intermetallic IrCo [R$\bar{3}$m, rhombohedral], +1.2% uniaxial strain along [0001] by optB88-vdW -> density of states within about 0.4 eV of the Fermi level 1.308 states/eV per atom, largest spin moment on one atom 1.398 μB
NaFeMnO4 [Imma] by LAK -> net magnetic moment 0.29 μB per atom
tin germanide SnGe [Fmmm, orthorhombic] by SCAN -> theoretical band gap 0.00 eV
hafnium tin oxide Hf$_3$SnO$_8$ [Cmmm, orthorhombic] by r²SCAN -> volume 10.7 Å³ per atom
scandium gallium aluminum nitride ScGa$_3$Al$_2$N$_6$ [Cm, monoclinic], +1.5% uniaxial strain along [100] by PET-OMAD-S (machine-learned potential) -> volume 11.6 Å³ per atom
VTaTe4 [P2/m] by GGA-PBEsol -> mean distance from the Ta site to its 6 nearest neighbours 2.764 Å
Na$_2$Au$_2$SeTe [P4mm, tetragonal] by PET-OMat-S (machine-learned potential) -> lowest optical phonon at the zone centre (negative if imaginary) -65.78 cm⁻¹
SiGe [Pmma], +2.4% uniaxial strain along [001] by GFN1-xTB (tight binding) -> theoretical band gap 0.00 eV [measured: Si0.5Ge0.5 (alloy, amorphous): optical gap = 1.45 eV (film, hydrogenated a-Si,Ge:H, about 50 at.% Ge, glow discharge, Tauc plot)]
BaPSe$_3$ [P2$_1$/c, monoclinic], +1.6% uniaxial strain along [001] by PET-OMat-S (machine-learned potential) -> volume 30.6 Å³ per atom [measured: unstrained BaPSe3 (P21/c): volume = 28.68 Å³/atom (diffraction)]
magnesium cadmium zinc oxide MgCd$_2$ZnO$_4$ [P3m1, trigonal], -1.5% biaxial strain in the (11-20) plane, other dimensions held by GGA-PBE -> mean electron effective mass 0.12 electron masses
2H-SiC [P6$_3$mc, hexagonal], started as wurtzite by HSE -> theoretical band gap 3.20 eV [measured: band gap = 3.2 eV (2H)]
tantalum niobium nitride TaNb$_3$N$_4$ [Pmm2, orthorhombic] by GGA-PBE -> volume 11.0 Å³ per atom